DFT results

Within MACE-MPA-0+D3(BJ) (machine-learned potential), a neutral Se-on-S antisite (site 2 of 2) in Al2SeS (space group R3m) (32-atom cell, from the pure elements) is found to have an energy of formation of 0.4 eV.
As measured, GeO2 (P3221) has a band gap of 6.6 eV (hexagonal, quartz type). alpha-quartz germanium(IV) oxide was studied in HSE06@PBE, where its computed band gap E_g equals 4.9 eV.
MnCoNi₂ (space group #216) was studied in DFT-PBEsol, where its net magnetic moment μ equals 1.5 μ_B/atom.
Within rev-vdW-DF2, the neutral Cu interstitial (Cuᵢ) in Pb₂SnO₃ (space group #11) (simulation box of 24 atoms) is found to have a largest atomic shift in the host crystal of 0.207 Å.
A neutral S vacancy (V(S)) (site 2 of 3) in Ga₄SeS₃ (space group #156) (32-atom supercell at -2.4% equibiaxial strain parallel to (0001), pure elements as reservoirs) was studied in PBE+D3(BJ), where its energy of formation equals 2.9 eV.
GaAlSb₂ (112̄0) (space group #160) (film thickness 4.4 Å) was studied in DFT-PBE, where its mean nearest-neighbour distance equals 2.639 Å, its slab thickness between the outermost nuclei equals 2.784 Å and its min. internuclear distance equals 2.636 Å.
When GaSe (P-6m2) is measured, the work function is 5.2 eV (ultraviolet photoemission in ultrahigh vacuum). The (11-20) surface of GaSe (space group P63/mmc) (9.6 Å film) was studied in DFT-PBE, where its work function Φ equals 5.0 eV.
titanium monosilicide (010) (space group #65) (film thickness 8.3 Å) was studied in revPBE, where its density of states within about 0.2 eV of the Fermi energy equals 0.901 states/eV per atom.
Cu3Au-type Cu₃Pt (111) (film thickness 4.3 Å) was studied in PW91 (remark: doubtful), where its density of states within about 0.2 eV of the Fermi energy equals 0.468 states/eV per atom.
NiCuSi (space group #216) was studied in DFT-PBE (remark: doubtful: it includes the strain energy of another functional's geometry), where its formation enthalpy equals -0.1 eV/atom.
Within DFT-PBEsol, Al₂PAs (112̄0) (space group #160) (film thickness 5.9 Å) is found to have a γ_surf of 0.9 J m⁻².
Within DFT-PBEsol, a Fe atom occupying a Co lattice site (Fe(Co)) (site 3 of 3) in MnCo₄Ni₃ (space group #115) (6.25% Fe substitution) is found to have a unit cell dimension a of 3.509 Å, a unit-cell edge length c of 6.903 Å, a doped-site bond distance d_avg, averaged over the 12 nearest neighbours of 2.453 Å and a relative variation of the volume per atom of 0.158 %.
Within DFT (LDA), I substituting for S (next to 3 Ta) in TaMoS4 (space group P-6m2) (1 in 16) is found to have a density of states within about 0.4 eV of the Fermi energy of 0.258 states/eV per atom.
Within DFT-PBE, TaTi (space group #221) is found to have an average volume per atom of 18 Å^3/atom.
GeSi₂ (space group #15) was studied in DFT-r2SCAN (remark: doubtful: it includes the strain energy of another functional's geometry), where its formation enthalpy equals 0.0 eV/atom.
WCrN₂ (space group #107) was studied in DFT-PBE, where its density of states within about 0.2 eV of the Fermi energy equals 0.594 states/eV per atom and its avg. Fermi velocity v_F equals 3.495 10⁵ m/s.
A Li atom occupying a Pd lattice site (Li(Pd)) in PdNiSi₂ (space group #26) (12.5% Li substitution) was studied in DFT (LDA), where its density of states within about 0.4 eV of the Fermi energy equals 0.286 states/eV per atom.
SnMgO₂ (010) (space group #11) (film thickness 7.0 Å) was studied in PBE+D3(BJ), where its computed band gap E_g equals 1.7 eV.
A neutral Si vacancy (V(Si)) in Ti₃C₂Si (space group #194) (48-atom simulation cell, with respect to the elemental phases) was studied in DFT-PBEsol, where its energy of formation equals 2.5 eV.
Experimentally, undoped LiNbO3 (R3c) has an optical gap of 3.85 eV (optical absorption). A Hf atom occupying a Nb lattice site (Hf(Nb)) in ilmenite-type lithium metaniobate (space group #148) (substituted fraction x = 1/8) was studied in DFT-PBE, where its computed width of the largest electronic gap close to E_F equals 3.919 eV and its computed energy of the lowest unoccupied state relative to the highest occupied state equals 0.000 eV.
Cu6AlSn (space group Pmm2) was studied in DFT (LDA), where its density of states within about 0.4 eV of the Fermi energy equals 0.289 states/eV per atom and its ω_max(Γ) of the simulation cell equals 327.2 cm^-1.
NbFeZn₂ (space group #123) was studied in DFT-PBEsol, where its average volume per atom equals 14 Å^3/atom.
tetragonal strontium magnesium tungstate (100) (film thickness 5.6 Å) was studied in DFT-PBE, where its mean nearest-neighbour distance equals 1.966 Å, its slab thickness between the outermost nuclei equals 5.175 Å and its min. internuclear distance equals 1.804 Å.
Within PET-OMat-S (machine-learned potential), the (001) surface of Cu3Zn2 (space group Immm) (20.0 Å film) is found to have a γ_surf of 1.6 J m⁻².
As measured, Mn3Ge (phase not stated) has a band gap of 0 eV (a metal, no gap). Mn₃Ge (space group #221) was studied in WC, where its computed band gap E_g equals 0.0 eV.
Within DFT-PBE, CrB-type calcium monosilicide (001) (space group #63) (film thickness 9.7 Å) is found to have a work function Φ of 3.1 eV.
Within DFT-PBEsol, a slab cut parallel to the (100) plane of Zr₄PtZn (~11 Å slab cut parallel to {001} of the tetragonal parent structure, with Ti occupying the outermost Zr sites) is found to have a net magnetic moment μ of 0.1 μ_B/atom.
scandium orthotantalate (110) (space group #109) (film thickness 7.1 Å) was studied in DFT-PBEsol, where its mean nearest-neighbour distance equals 1.919 Å, its slab thickness between the outermost nuclei equals 6.752 Å and its min. internuclear distance equals 1.843 Å.
Within DFT-HSE06, an ultrathin sheet of Sr₂SbPSe₆ is found to have an ionization potential of 6.7 eV.
Within DFT (LDA), Ir₄Pt₂CoNiSi₈ (space group #8) is found to have an average volume per atom of 14 Å^3/atom.
Within DFT-PBEsol, the (11-20) surface of HfTiN2 (space group P-6m2) (4.5 Å film) is found to have a γ_surf of 2.9 J m⁻².
CoAlO₃ (space group #148) was studied in DFT-PBEsol, where its unit cell dimension a equals 4.786 Å, its unit-cell edge length c equals 12.85 Å, its density equals 5.233 g/cm3, its mean nearest-neighbour distance equals 1.863 Å and its mean separation ⟨d⟩ between cobalt and its 6 closest neighbors equals 1.904 Å.